Computed values

According to DFT (PBE), Asᵢ× in ordered InSb₀.₅As₀.₅ (#115) (cell size N_atoms = 32) has a net spin moment of the cell of 1.006 μB and a largest spin moment on one atom of 0.131 μB.
According to DFT (PBEsol), the (0001) surface of GdCl3 (P63/m) (6.1 Å film) has a mean distance to the nearest neighbour of 2.680 Å, a distance between the film's outermost nuclei of 4.488 Å and a shortest distance between two atoms of 2.628 Å.
According to DFT-LDA, a (010)-cut slab of ordered TaAs₀.₅P₀.₅ (film thickness ca. 8 Å, Miller indices {100} in the underlying tetragonal lattice, Sb substitution at the outermost As positions) has a work function of 4.88 eV.
At the PET-OMat-S (machine-learned potential) level, BeSTeZn (#8) shows a shear modulus (Hill average) of 36.42 GPa, a Young's modulus (Hill average) of 90.87 GPa, a Poisson's ratio (Hill average) of 0.247, a longitudinal speed of sound in a polycrystal of 4.861 km/s, a transverse speed of sound in a polycrystal of 2.816 km/s and an elastic Debye temperature of 336.4 K.
According to HSE03, BiMnSbTe₄ (#160) has a calculated band gap of 0.35 eV.
At the DFT-LDA level, Oᵢ× in ordered Ta₀.₅Nb₀.₅Co₃ (#187) (24-atom supercell, elemental reference states) (remark: doubtful: it includes the strain energy of another functional's geometry) shows a formation energy of -2.15 eV.
At the r2SCAN meta-GGA level, Al_Mg in Mg₂Sb₂Sr (#164) (1 in every 12 substituted) (remark: doubtful) shows a net spin moment of the cell of 0.326 μB and a largest spin moment on one atom of 0.007 μB.
According to DFT (PBEsol), Ge_Sb (7-fold site) in Ir3Ge7-type molybdenum antimonide (1 in every 28 substituted) (remark: doubtful) has a density of states within about 0.4 eV of the Fermi level of 0.728 states/eV per atom.
According to DFT (PBE), a neutral Pt vacancy (next to 4 Au and 8 Pt) in Pt5Au3 (I4/mmm) (32-atom cell) (remark: doubtful) has a density of states within about 0.4 eV of the Fermi level of 0.981 states/eV per atom.
At the PBE0@PBE level, the (100) surface of GeSiO4 (P-421m) (4.3 Å film) shows an ionization potential of 10.42 eV.
At the DFT (PBE) level, MgZnO2 (P3m1) shows a calculated widest gap near the Fermi level of 1.816 eV and a calculated gap between filled and empty levels of 1.816 eV. Experiment gives Mg0.5Zn0.5O (alloy) a band gap of 4.5 eV (film).
At the DFT (PBEsol) level, Si_N (site 3 of 8) in Ga₃N₈V₃ (#6) (1 in every 16 substituted) shows a lattice constant a of 7.891 Å, a lattice constant b of 3.100 Å, a lattice constant c of 8.075 Å, a mean distance from the doped site to its 3 nearest neighbours of 1.851 Å and a change in volume per atom of 1.701 %.
At the HSE06@PBE level, Hfᵢ× in baddeleyite-type hafnium oxide (cell size N_atoms = 24) shows a calculated widest gap near the Fermi level of 3.268 eV and a calculated gap between filled and empty levels of 0.812 eV. In experiments on undoped HfO2 (monoclinic, P21/c), the band gap is 5.7 eV.
At the DFT (PBEsol) level, a (001) slab of Bi₂Li₉Sb (#71) (d_slab = 14.0 Å) shows a surface energy of 0.58 J/m².
According to DFT (PBEsol), a (010) slab of nisbite (nickel diantimonide) (d_slab = 15.9 Å) has a calculated band gap of 0.00 eV.
At the rev-vdW-DF2 level, a freestanding sheet of Ge₂SbScSe₅ (#156) (number of layers: 1) (remark: doubtful) shows a hole mass (harmonic mean over directions) of 0.281 m_e.
According to DFT-LDA, a freestanding sheet of PtSe₈Sn₃ (#12) (2L) has an electron affinity of 5.24 eV.
At the DFT (PBE) level, a (100) slab of OTi₂Zr (#65) (d_slab = 11.7 Å) shows a surface energy of 1.77 J/m².
At the DFT (PBEsol) level, a (010) slab of NbW (#67) (d_slab = 9.1 Å) (remark: doubtful: it includes the strain energy of another functional's geometry) shows a surface energy of 3.11 J/m².
At the DFT (PBE) level, a (100) slab of ordered Sn₀.₂₅Ge₀.₇₅ (#31) (4.2 Å layer with hydrogen surface passivation) shows an ionization potential of 5.38 eV.
At the DFT-LDA level, Ag_Si (site 1 of 2) in silica (SiO₂) (#119) (10% Ag substitution) shows a net spin moment of the cell of 1 μB and a largest spin moment on one atom of 0.169 μB.
At the DFT (PBEsol) level, P substituting for Si (site 8 of 8) in WMoSi4 (P2) (8.33% P) shows a calculated gap between filled and empty levels of 0.000 eV.
At the DFT (PBE) level, Al₂As₅Ga₂In₄Sb₃ (#8) shows an energy of mixing from In2GaAlSb4 and In2GaAlAs4 in the R3m structure of 14.46 meV/atom.
At the DFT (PBEsol) level, a (100) slab of CoSi₂TiZr (#119) (d_slab = 3.8 Å) shows a density of states within about 0.2 eV of the Fermi level of 0.942 states/eV per atom and a largest spin moment on one atom of 0.000 μB.
At the DFT (PBE) level, InGaAsSb (R3m) shows a formation energy of -0.21 eV per atom.
According to DFT (PBEsol), cubic perovskite barium zirconate has a volume of 14.6 Å³ per atom. When it is measured, the volume is 14.73 Å³/atom (diffraction).
According to r2SCAN meta-GGA, SbTeTh (#129) has a calculated band gap of 0.00 eV.
According to PET-OMAD-S (machine-learned potential), a (112̄0) slab of Al₂As₅B₃ (#160) (d_slab = 3.6 Å) has a surface energy of 0.62 J/m².
According to SevenNet-l3i5 (machine-learned potential), V_Sc× (site 1 of 2) in ordered Sc₀.₇₅Al₀.₂₅N (#12) (32-atom supercell, elemental reference states) has a formation energy of 7.89 eV.
According to DFT (PBEsol), the (100) surface of HfTiN (Pmn21) (6.2 Å film) has a density of states within about 0.2 eV of the Fermi level of 0.985 states/eV per atom.
At the DFT (PBE) level, ordered Hf₀.₇₅Zr₀.₂₅N (#139) shows a density of states within about 0.4 eV of the Fermi level of 0.317 states/eV per atom.
According to MACE-MPA-0 (machine-learned potential), Ga2Al3P2As3 (Cm) has a volume of 22.3 Å³ per atom.